Simulation summary

| Formula | Space group | Case | Functional | Remark | Result | measured |
|---|---|---|---|---|---|---|
| (110)-oriented Tl3In(SO4)4F4 surface | No. 2 | - | r2SCAN+rVV10 | - | ionisation potential from a semi-local functional 8.85 eV; electron affinity (semilocal DFT) 6.12 eV | - |
| PbGe3O8 | No. 164 | - | r2SCAN+rVV10 | - | ΔH_f -1.6 eV atom⁻¹ | - |
| La4ZnTe3 | No. 221 | - | r2SCAN+rVV10 | - | modulus of rigidity (G) 29 GPa; tensile modulus 74 GPa | - |
| RaAgAuGeS4 | No. 5 | - | DFT-HSE06 | - | calculated smallest valence-to-conduction band separation at the same k-point 1.90 eV | - |
| CaLuYO4 | Pnma | - | r2SCAN+U ΔSCF, scaled to measurement | - | estimated lowest 4f→5d absorption energy of Ce³⁺ 2.39 eV | - |
| Zr3B4C | No. 166 | - | DFT-r2SCAN | - | mass density 6.21 g/cc; energy relative to competing phases 29 meV atom⁻¹; cohesive energy per atom 7.20 eV atom⁻¹; total DOS at the Fermi energy 0.10 per eV per atom | - |
| (001)-oriented TaNb2O6 surface | No. 113 | - | DFT-r2SCAN | - | γ_surf 1.2 J/m2 | - |
| MgRhSb | No. 216 | - | r2SCAN+rVV10 | - | modulus of rigidity (G) 37 GPa; tensile modulus 100 GPa | - |
| CaSm2Gd5N8 | I4/mmm | - | DFT-r2SCAN | - | modulus of rigidity (G) 97 GPa; tensile modulus 238 GPa | - |
| inverse Heusler Fe2CoGe | - | - | DFT-r2SCAN | - | calculated VBM–CBM gap 0.0 eV | - |
| B2 KI | - | - | r2SCAN+rVV10 | - | mass density 3.62 g/cc; energy relative to competing phases 41 meV atom⁻¹; cohesive energy per atom 2.84 eV atom⁻¹ | KI (Fm-3m): density = 3.13 g/cm³ (theoretical density), cohesive energy = 122 kcal/mol |
| (110)-oriented InSi23 surface | No. 223 | - | DFT-r2SCAN | - | γ_surf 1.1 J/m2 | - |
| ordered AgCoTe2.5Se0.5 | No. 59 | - | DFT-r2SCAN | - | average volume per atom 24 Å3/atom | - |
| Pd3Bi2S2 | No. 199 | point defect Vac_S^{×}, S-rich | DFT-r2SCAN | - | formation energy E_f 1.7 eV | - |
| MgAl2SiC3 | Pnma | - | DFT-r2SCAN | - | net magnetization 0.0 μ_B/atom | - |
| Nb8PdSi2Sb4 | No. 121 | - | DFT-r2SCAN | - | modulus of rigidity (G) 79 GPa; tensile modulus 202 GPa | - |
| (0001)-oriented Ni4As3P2 surface | No. 187 | - | DFT-r2SCAN | on (0001), nearest to P | E_a(H2S* dissociation, r2SCAN) 0.05 eV; transition-state (TS) energy for H2S splitting at the r2SCAN level -0.08 eV | - |
| Cr2P4O13 | No. 14 | - | r2SCAN+U | the magnetic order is undecided | largest site-resolved magnetic moment 2.41 μB; magnetisation μ_0M 0.15 T; magnetic energy difference ΔE = E_other − E_FM (lowest-energy other order) 0.0 meV per magnetic atom | - |
| LuHO | No. 62 | - | DFT-r2SCAN | - | average volume per atom 12 Å3/atom | - |
| Sr2CoAlO6 | No. 225 | - | DFT-r2SCAN | - | net magnetization 0.2 μ_B/atom | - |
| Zr4In2C3Bi2 | No. 164 | - | r2SCAN+rVV10 | - | weighted surface energy γ̄ (Wulff shape) 0.61 J/m2; Wulff area fraction of the main facet family 68 %; particle flatness (Wulff model) 4.07; elongation ratio of the Wulff shape 1; degree of sphericity of the equilibrium crystal habit 0.65; ΔE_f (5 nm particle) -0.540 eV atom⁻¹ | - |
| La5Si4 | No. 92 | - | DFT-r2SCAN | - | ΔH_f -0.8 eV atom⁻¹ | - |
| LiBaAl3N4 | P42/m | - | HSEsol | - | average volume per atom 12 Å3/atom | - |
| Ti30WMo6N39 | No. 162 | rich: N | DFT-PBEsol | - | surface energy of the most stable facet and termination in the N-rich limit 1.87 J/m2; work function Φ for the most stable facet and termination at the N-rich limit 7.45 eV | - |
| (0001)-oriented TiNb2S6 surface | No. 156 | - | RPBE | - | ΔE_ads(CO) at the RPBE level -0.03 eV; ΔE_ads(COOH) at the RPBE level -0.06 eV; difference in adsorption energies ΔΔE_ads(CO − COOH) at the RPBE level 0.03 eV | - |
| rocksalt ErSb | No. 225 | - | DFT-r2SCAN | - | mass density 8.31 g/cc; energy relative to competing phases -311 meV atom⁻¹; total DOS at the Fermi energy 0.11 per eV per atom | - |
| Li3BaCaPN4 | No. 2 | - | an optimally tuned hybrid with spin-orbit coupling | - | calculated VBM–CBM gap 3.9 eV | - |
| BaAg2GeS4 | No. 121 | - | an optimally tuned hybrid (PBE-based) | - | tuned short-range Fock exchange fraction α 28.3 %; Wannier function spread (tuning orbital) 2.41 Å² | - |
| HfTiO4 | I41/a | - | DFT-r2SCAN | - | ΔH_f -3.5 eV atom⁻¹ | HfTiO4 (orthorhombic alpha-PbO2 type, disordered, Pbcn): formation enthalpy = -2034 kJ/mol (powder, 298 K, oxide-melt solution calorimetry with tabulated oxide enthalpies) |
| (001)-oriented Ta14Nb8HgBi4 surface | No. 123 | - | DFT-r2SCAN | - | vacuum work function 4.3 eV | - |
| Fe2O3 | No. 12 | - | the RPA on formation and cohesion (on r2SCAN's orbitals) | - | atomisation energy per atom within the random phase approximation (RPA) 4.82 eV atom⁻¹ | Fe2O3 (R-3c): cohesive energy = 5.04 eV per atom (heats of formation) |
| Ba5Hf3C2O10 | No. 51 | - | DFT-r2SCAN | - | mass density 6.88 g/cc; energy relative to competing phases 44 meV atom⁻¹; cohesive energy per atom 6.66 eV atom⁻¹ | - |